According to Boltzmann equation in PET-OMat, on a structure that the potential relaxed and DFT didn't, AlMoO3 (space group P63/mmc) (temperature: 300) has a mean lattice thermal conductivity at 300 K by the Boltzmann equation in a learned potential of 53.59 W/(m K), a lattice thermal conductivity in its best direction at 300 K by the Boltzmann equation in a learned potential of 66.44 W/(m K), a lattice thermal conductivity in its worst direction at 300 K by the Boltzmann equation in a learned potential of 27.88 W/(m K), a ratio of the best direction's lattice thermal conductivity to the worst's at 300 K by the Boltzmann equation in a learned potential of 2.38, a mean lattice thermal conductivity with one isotope of each element at 300 K by the Boltzmann equation in a learned potential of 58.01 W/(m K) and a mean width of the phonons, as a share of their frequency, at 300 K by the Boltzmann equation in a learned potential of 0.46 %.
At the Boltzmann equation in PET-MAD, on a structure that the potential relaxed and DFT didn't level, trigonal CsHfZrN3 (space group No. 156) (temperature: 300) shows a mean lattice thermal conductivity at 300 K by the Boltzmann equation in a learned potential of 7.83 W/(m K), a lattice thermal conductivity in its best direction at 300 K by the Boltzmann equation in a learned potential of 9.81 W/(m K), a lattice thermal conductivity in its worst direction at 300 K by the Boltzmann equation in a learned potential of 3.87 W/(m K), a ratio of the best direction's lattice thermal conductivity to the worst's at 300 K by the Boltzmann equation in a learned potential of 2.53, a mean lattice thermal conductivity with one isotope of each element at 300 K by the Boltzmann equation in a learned potential of 7.87 W/(m K) and a share of the lattice thermal conductivity that is tunnelling between modes at 300 K by the Boltzmann equation in a learned potential of 2.37 %.
According to Boltzmann equation in PET-MAD, on a structure that the potential relaxed and DFT didn't, rhombohedral Cu13Mg3Co4Pt3Rh3O26 (space group No. 146) (temperature: 300, grain: 50) has a mean lattice thermal conductivity at 300 K by the Boltzmann equation in a learned potential of 15.87 W/(m K), a lattice thermal conductivity in its best direction at 300 K by the Boltzmann equation in a learned potential of 18.08 W/(m K), a lattice thermal conductivity in its worst direction at 300 K by the Boltzmann equation in a learned potential of 14.76 W/(m K), a ratio of the best direction's lattice thermal conductivity to the worst's at 300 K by the Boltzmann equation in a learned potential of 1.23, a mean lattice thermal conductivity with one isotope of each element at 300 K by the Boltzmann equation in a learned potential of 16.15 W/(m K) and a mean width of the phonons, as a share of their frequency, at 300 K by the Boltzmann equation in a learned potential of 1.28 %.
At the Boltzmann equation in PET-MAD, on a structure that the potential relaxed and DFT didn't level, cubic Ru2TaAl (space group No. 225) (temperature: 300) shows a mean lattice thermal conductivity at 300 K by the Boltzmann equation in a learned potential of 23.12 W/(m K), a lattice thermal conductivity in its best direction at 300 K by the Boltzmann equation in a learned potential of 23.12 W/(m K), a lattice thermal conductivity in its worst direction at 300 K by the Boltzmann equation in a learned potential of 23.12 W/(m K), a ratio of the best direction's lattice thermal conductivity to the worst's at 300 K by the Boltzmann equation in a learned potential of 1.00, a mean lattice thermal conductivity with one isotope of each element at 300 K by the Boltzmann equation in a learned potential of 24.87 W/(m K) and a mean width of the phonons, as a share of their frequency, at 300 K by the Boltzmann equation in a learned potential of 0.40 %. Experiment gives Ru2TaAl (Fm-3m) a thermal conductivity of 6.7 W/(m K) (polycrystal, 295 K, measured total).
According to Boltzmann equation in PET-MAD, on a structure that the potential relaxed and DFT didn't, trigonal KYMg4Te6 (space group No. 164) (temperature: 300) has a mean lattice thermal conductivity at 300 K by the Boltzmann equation in a learned potential of 4.44 W/(m K), a lattice thermal conductivity in its best direction at 300 K by the Boltzmann equation in a learned potential of 5.77 W/(m K), a lattice thermal conductivity in its worst direction at 300 K by the Boltzmann equation in a learned potential of 1.79 W/(m K), a ratio of the best direction's lattice thermal conductivity to the worst's at 300 K by the Boltzmann equation in a learned potential of 3.21, a mean lattice thermal conductivity with one isotope of each element at 300 K by the Boltzmann equation in a learned potential of 4.63 W/(m K) and a mean width of the phonons, as a share of their frequency, at 300 K by the Boltzmann equation in a learned potential of 1.10 %.
At the Boltzmann equation in PET-MAD, on a structure that the potential relaxed and DFT didn't level, Na3TeF (space group Pm-3m) (temperature: 300) shows a mean lattice thermal conductivity at 300 K by the Boltzmann equation in a learned potential of 2.69 W/(m K), a lattice thermal conductivity in its best direction at 300 K by the Boltzmann equation in a learned potential of 2.69 W/(m K), a lattice thermal conductivity in its worst direction at 300 K by the Boltzmann equation in a learned potential of 2.69 W/(m K), a ratio of the best direction's lattice thermal conductivity to the worst's at 300 K by the Boltzmann equation in a learned potential of 1.00, a mean lattice thermal conductivity with one isotope of each element at 300 K by the Boltzmann equation in a learned potential of 2.70 W/(m K) and a mean width of the phonons, as a share of their frequency, at 300 K by the Boltzmann equation in a learned potential of 3.40 %.
At the Boltzmann equation in PET-MAD, on a structure that the potential relaxed and DFT didn't level, tetragonal ZnGa2GeN4 (space group No. 82) (temperature: 300) shows a mean lattice thermal conductivity at 300 K by the Boltzmann equation in a learned potential of 85.40 W/(m K), a lattice thermal conductivity in its best direction at 300 K by the Boltzmann equation in a learned potential of 86.34 W/(m K), a lattice thermal conductivity in its worst direction at 300 K by the Boltzmann equation in a learned potential of 83.51 W/(m K), a ratio of the best direction's lattice thermal conductivity to the worst's at 300 K by the Boltzmann equation in a learned potential of 1.03, a mean lattice thermal conductivity with one isotope of each element at 300 K by the Boltzmann equation in a learned potential of 96.43 W/(m K) and a mean width of the phonons, as a share of their frequency, at 300 K by the Boltzmann equation in a learned potential of 0.33 %.
At the Boltzmann equation in PET-MAD, on a structure that the potential relaxed and DFT didn't level, MgRuGe (space group I4mm) (temperature: 300) shows a mean lattice thermal conductivity at 300 K by the Boltzmann equation in a learned potential of 9.41 W/(m K), a lattice thermal conductivity in its best direction at 300 K by the Boltzmann equation in a learned potential of 11.48 W/(m K), a lattice thermal conductivity in its worst direction at 300 K by the Boltzmann equation in a learned potential of 5.27 W/(m K), a ratio of the best direction's lattice thermal conductivity to the worst's at 300 K by the Boltzmann equation in a learned potential of 2.18, a mean lattice thermal conductivity with one isotope of each element at 300 K by the Boltzmann equation in a learned potential of 9.87 W/(m K) and a mean width of the phonons, as a share of their frequency, at 300 K by the Boltzmann equation in a learned potential of 1.01 %.
At the Boltzmann equation in PET-MAD, on a structure that the potential relaxed and DFT didn't level, CsLiGa2S2Cl4 (space group P1) (temperature: 300) shows a mean lattice thermal conductivity at 300 K by the Boltzmann equation in a learned potential of 0.58 W/(m K), a lattice thermal conductivity in its best direction at 300 K by the Boltzmann equation in a learned potential of 0.70 W/(m K), a lattice thermal conductivity in its worst direction at 300 K by the Boltzmann equation in a learned potential of 0.49 W/(m K), a ratio of the best direction's lattice thermal conductivity to the worst's at 300 K by the Boltzmann equation in a learned potential of 1.43, a mean lattice thermal conductivity with one isotope of each element at 300 K by the Boltzmann equation in a learned potential of 0.58 W/(m K) and a mean width of the phonons, as a share of their frequency, at 300 K by the Boltzmann equation in a learned potential of 4.33 %.
According to Boltzmann equation in PET-MAD, on a structure that the potential relaxed and DFT didn't, SrZnAsH (space group P3m1) (temperature: 300, grain: 50) has a mean lattice thermal conductivity at 300 K by the Boltzmann equation in a learned potential of 4.50 W/(m K), a lattice thermal conductivity in its best direction at 300 K by the Boltzmann equation in a learned potential of 5.03 W/(m K), a lattice thermal conductivity in its worst direction at 300 K by the Boltzmann equation in a learned potential of 3.46 W/(m K), a ratio of the best direction's lattice thermal conductivity to the worst's at 300 K by the Boltzmann equation in a learned potential of 1.45, a mean lattice thermal conductivity with one isotope of each element at 300 K by the Boltzmann equation in a learned potential of 4.57 W/(m K) and a mean width of the phonons, as a share of their frequency, at 300 K by the Boltzmann equation in a learned potential of 1.43 %.
At the Boltzmann equation in PET-MAD, on a structure that the potential relaxed and DFT didn't level, triclinic MgNb6O16 (space group No. 1) (temperature: 300) shows a mean lattice thermal conductivity at 300 K by the Boltzmann equation in a learned potential of 3.83 W/(m K), a lattice thermal conductivity in its best direction at 300 K by the Boltzmann equation in a learned potential of 4.47 W/(m K), a lattice thermal conductivity in its worst direction at 300 K by the Boltzmann equation in a learned potential of 3.26 W/(m K), a ratio of the best direction's lattice thermal conductivity to the worst's at 300 K by the Boltzmann equation in a learned potential of 1.37, a mean lattice thermal conductivity with one isotope of each element at 300 K by the Boltzmann equation in a learned potential of 3.83 W/(m K) and a mean width of the phonons, as a share of their frequency, at 300 K by the Boltzmann equation in a learned potential of 2.59 %.
According to Boltzmann equation in PET-MAD, on a structure that the potential relaxed and DFT didn't, Mg2Zr7O16 (space group P-1) (temperature: 300) has a mean lattice thermal conductivity at 300 K by the Boltzmann equation in a learned potential of 2.19 W/(m K), a lattice thermal conductivity in its best direction at 300 K by the Boltzmann equation in a learned potential of 2.38 W/(m K), a lattice thermal conductivity in its worst direction at 300 K by the Boltzmann equation in a learned potential of 2.00 W/(m K), a ratio of the best direction's lattice thermal conductivity to the worst's at 300 K by the Boltzmann equation in a learned potential of 1.19, a mean lattice thermal conductivity with one isotope of each element at 300 K by the Boltzmann equation in a learned potential of 2.20 W/(m K) and a mean width of the phonons, as a share of their frequency, at 300 K by the Boltzmann equation in a learned potential of 3.58 %.
At the Boltzmann equation in PET-MAD, on a structure that the potential relaxed and DFT didn't level, Cs5SiBiAs2 (space group Pnma) (temperature: 300) shows a mean lattice thermal conductivity at 300 K by the Boltzmann equation in a learned potential of 0.28 W/(m K), a lattice thermal conductivity in its best direction at 300 K by the Boltzmann equation in a learned potential of 0.35 W/(m K), a lattice thermal conductivity in its worst direction at 300 K by the Boltzmann equation in a learned potential of 0.24 W/(m K), a ratio of the best direction's lattice thermal conductivity to the worst's at 300 K by the Boltzmann equation in a learned potential of 1.42, a mean lattice thermal conductivity with one isotope of each element at 300 K by the Boltzmann equation in a learned potential of 0.28 W/(m K) and a mean width of the phonons, as a share of their frequency, at 300 K by the Boltzmann equation in a learned potential of 4.23 %.
At the Boltzmann equation in PET-MAD, on a structure that the potential relaxed and DFT didn't level, HgGe2Te5 (space group C2221) (temperature: 300) shows a mean lattice thermal conductivity at 300 K by the Boltzmann equation in a learned potential of 0.94 W/(m K), a lattice thermal conductivity in its best direction at 300 K by the Boltzmann equation in a learned potential of 1.08 W/(m K), a lattice thermal conductivity in its worst direction at 300 K by the Boltzmann equation in a learned potential of 0.74 W/(m K), a ratio of the best direction's lattice thermal conductivity to the worst's at 300 K by the Boltzmann equation in a learned potential of 1.45, a mean lattice thermal conductivity with one isotope of each element at 300 K by the Boltzmann equation in a learned potential of 0.96 W/(m K) and a mean width of the phonons, as a share of their frequency, at 300 K by the Boltzmann equation in a learned potential of 2.30 %.
At the Boltzmann equation in PET-MAD, on a structure that the potential relaxed and DFT didn't level, tetragonal HfO2 (space group No. 136) (temperature: 300, grain: 20) shows a mean lattice thermal conductivity at 300 K by the Boltzmann equation in a learned potential of 25.03 W/(m K), a lattice thermal conductivity in its best direction at 300 K by the Boltzmann equation in a learned potential of 31.19 W/(m K), a lattice thermal conductivity in its worst direction at 300 K by the Boltzmann equation in a learned potential of 21.95 W/(m K), a ratio of the best direction's lattice thermal conductivity to the worst's at 300 K by the Boltzmann equation in a learned potential of 1.42, a mean lattice thermal conductivity with one isotope of each element at 300 K by the Boltzmann equation in a learned potential of 25.18 W/(m K) and a mean width of the phonons, as a share of their frequency, at 300 K by the Boltzmann equation in a learned potential of 1.41 %. Experiment gives HfO2 (monoclinic, P21/c) a thermal conductivity of 1.67 W/(m K) (311 K).
At the Boltzmann equation in PET-OMat, on a structure that the potential relaxed and DFT didn't level, CdFe2O4 (space group Fd-3m) (temperature: 300, grain: 50) shows a mean lattice thermal conductivity at 300 K by the Boltzmann equation in a learned potential of 9.47 W/(m K), a lattice thermal conductivity in its best direction at 300 K by the Boltzmann equation in a learned potential of 9.47 W/(m K), a lattice thermal conductivity in its worst direction at 300 K by the Boltzmann equation in a learned potential of 9.47 W/(m K), a ratio of the best direction's lattice thermal conductivity to the worst's at 300 K by the Boltzmann equation in a learned potential of 1.00, a mean lattice thermal conductivity with one isotope of each element at 300 K by the Boltzmann equation in a learned potential of 9.57 W/(m K) and a mean width of the phonons, as a share of their frequency, at 300 K by the Boltzmann equation in a learned potential of 2.29 %.